Calculated properties

## Hg5S4Se [I4/mmm, No. 139]
r2SCAN results
ΔHf: -0.09 eV atom⁻¹

## CsNaMoCl6 (cesium sodium molybdenum chloride) [P312, No. 149], (0001) biaxial strain, ε = -2.4%
LDA results
net magnetization: 0.22 μB/atom

## PbS2 (lead sulfide) [R-3m, No. 166], constrained to the SnS2 lattice
r2SCAN+D3(BJ) results
frequency of the lowest Γ-point optical mode (negative values denote imaginary frequencies): 19.51 1/cm

## NbSiAs [P4/nmm, No. 129]
PBEsol results
remark: doubtful
intrinsic resistivity at 300 K: 39.3 μΩ·cm
experiment: resistivity = 410 μΩ cm (300 K)

## intermetallic LiMoOsGa [F-43m, No. 216]
mBEEF results
volume per atom: 13.4 Å^3/atom

## YAgP (yttrium silver phosphide) [P-6m2, No. 187]
PBEsol results
volume per atom: 19.4 Å^3/atom

## Ba4Li3AgP4 [Imm2]
PBEsol results
bulk modulus B: 46 GPa

## YInGe2O7 [C2, No. 5], (001) biaxial strain, ε = -2%
HSE06 results
calculated lowest direct bandgap: 4.906 eV